Calculated properties

We ran rev-vdW-DF2 on Va_{Se}^0 (next to 2 Cd and 2 Zn) in ordered Cd0.75Zn0.25S0.25Se0.75 (Amm2, #38) (32 atoms per supercell) and found that its computed widest gap in the density of states around EF is 0.966 eV and its computed gap between the highest occupied and lowest unoccupied levels is 0.966 eV. When In_{Li} in ferroelectric LiNbO3 (R3c, #161) (site fraction 1/8) is calculated with PBEsol (remark: doubtful: the moment doesn't fit the electron count, so bands are partly filled on this k-mesh), the computed widest gap in the density of states around EF is 2.953 eV and the computed gap between the highest occupied and lowest unoccupied levels is 0.000 eV. Experiment gives undoped LiNbO3 (R3c) a band gap of 3.97 eV (optical absorption edge). When a neutral K vacancy in KVCl6 (F-43m) (32-atom cell) is calculated with r2SCAN, the computed widest gap in the density of states around EF is 0.887 eV and the computed gap between the highest occupied and lowest unoccupied levels is 0.000 eV. We ran HSE06 on Li_{i}^0 in Cs2ZrBr5I (I4mm, #107) (36 atoms per supercell) and found that its computed widest gap in the density of states around EF is 2.901 eV, its total spin moment ms of the cell is 1 μ_B and its max. atomic spin moment ms is 0.258 μ_B.